PET-OMATPES (a learned potential that was trained on r2SCAN), at its own relaxed structure and not DFT's run on B2 ScRu [Pm-3m] finished: average volume per atom = 16.4 Å³/atom; vs measured: volume = 16.43 Å³/atom (diffraction)
optB88-vdW run on molybdenum(V) fluoride (MoF₅) [C2/m] finished: ΔHf = -2.62 eV/atom; vs measured: formation enthalpy = -1387.4 kJ/mol (monoclinic, 298 K)
r2SCAN+rVV10 run on cadmium thiogallate (CdGa₂S₄) finished: energy of cohesion = 3.66 eV/atom
vdW-DF3-opt2 run on luberoite (Pt₅Se₄) finished: ΔHf = -0.30 eV/atom; vs measured: formation enthalpy = -63.4 kcal/mol, or -0.305 eV/atom (298 K)
r2SCANh run on rhombohedral lithium metaniobate [R3c] finished: ΔHf = -2.81 eV/atom; vs measured: formation enthalpy = -1338 kJ/mol
rVV10 run on dirubidium carbonate (Rb₂CO₃) [P2₁/c] finished: computed bandgap = 3.42 eV
PBE0 run on berndtite (stannic sulfide) [P-3m1] finished: computed smallest direct gap = 3.50 eV; vs measured: smallest direct gap = 2.88 eV (optical measurement)
LAK run on tetraberyllium boride (Be₄B) [P4/nmm] finished: K0 = 143 GPa; vs measured: bulk modulus = 132 GPa (ceramic, contains BeO and BeB2 impurities, some porosity)
r2SCAN+D3 run on rhombohedral perovskite lanthanum aluminium oxide finished: average volume per atom = 10.8 Å³/atom; vs measured: volume = 10.85 Å³/atom (diffraction)
vdW-DF2 run on orthorhombic YFeO3 [Pnma] (remark: in its own antiferromagnetic order) finished: net spin moment = 0.00 μB per atom
B3LYP run on AlHfAu₂ [Fm-3m] finished: cell length a = 6.668 Å; vs measured: a = 6.55 Å (Cu2AlMn type, from two-phase alloy of this nominal composition, X-ray powder diffraction)
PBE0 run on Pt₃Ho [Pm-3m] finished: average volume per atom = 16.9 Å³/atom; vs measured: volume = 16.71 Å³/atom (diffraction)
PBE0 run on jalpaite CuAg₃S₂ finished: average volume per atom = 19.2 Å³/atom; vs measured: volume = 18.41 Å³/atom (diffraction)
r2SCANh run on diberyllium carbide (Be₂C) [Fm-3m] finished: average volume per atom = 6.7 Å³/atom; vs measured: volume = 6.77 Å³/atom (diffraction)
vdW-DF3-opt2 run on V₄KO₁₀ [Cmcm] finished: μ_spin(V) = 0.00 μB
HSE run on perovskite YTiO3 [Pnma] finished: computed smallest direct gap = 2.18 eV; vs measured: band gap = 1.0 eV (perovskite, Mott insulator)
r2SCAN, corrected for spin-orbit coupling run on caesium antimony bromide (Cs₃Sb₂Br₉) [P-3m1] finished: computed smallest direct gap = 2.02 eV; vs measured: optical gap = 2.66 eV (powder, exciton absorption peak)
HSE06+D3 run on magnesite (magnesium carbonate) finished: ΔHf = -2.17 eV/atom; vs measured: formation enthalpy = -1096 kJ/mol (trigonal)
PBE+D3 run on Ga₃SmK₃B₁₂S₁₂I [P6₃22] finished: average volume per atom = 20.5 Å³/atom; vs measured: volume = 21.05 Å³/atom (293 K, diffraction)
mTASK run on Sb5O7I [P21/c], on the r2SCAN+rVV10 structure finished: computed smallest direct gap = 3.90 eV; vs measured: optical gap = 3.3 eV (2MC, single crystal, 298 K, optical absorption edge)
GGA-PBE run on C14 Al₂Hf finished: ΔHf = -0.44 eV/atom
revPBE run on chromium(III) oxide chloride (CrOCl) [Pmmn] (remark: it relaxed far from the starting structure) finished: μ_spin(Cr) = 2.45 μB
mTASK run on chalcopyrite silver selenogallate, at the r2SCAN geometry finished: computed smallest direct gap = 1.61 eV; vs measured: band gap = 1.8 eV (chalcopyrite, 298 K, direct)
BLYP run on CuAl2-type iron digermanide finished: average volume per atom = 15.5 Å³/atom
HSE run on Ta₂Sn₂O₇ [Fd-3m] finished: computed smallest direct gap = 2.45 eV
r2SCAN+D4 run on ZnTa2O6 [P42/mnm] finished: ΔHf = -2.83 eV/atom
optB86b-vdW run on NiTiSb [F-43m] finished: net spin moment = 0.00 μB per atom
RPA run on o-silicon monophosphide, at the r2SCAN+rVV10 geometry finished: energy of cohesion = 4.09 eV/atom
r2SCAN0 run on NH4Cl [P-43m] finished: ΔHf = -0.69 eV/atom; vs measured: NH4Cl (sal ammoniac, Pm-3m): formation enthalpy = -75.15 kcal/mol
r2SCAN0 run on dipotassium dimolybdate (K₂Mo₂O₇) [P-1] finished: static dielectric constant = 10.0; vs measured: static permittivity = 7.5 (triclinic, ceramic, microwave frequency, sintered at 460 °C)
r2SCAN0 run on copper(I) chromite (CuCrO₂) [R-3m] finished: average volume per atom = 10.8 Å³/atom; vs measured: volume = 10.91 Å³/atom (diffraction)
GGA-PBE run on wurtzite magnesium telluride [P6₃mc] finished: cell length a = 4.610 Å, unit cell dimension c = 7.499 Å; vs measured: a = 4.52, c = 7.33 Å (wurtzite)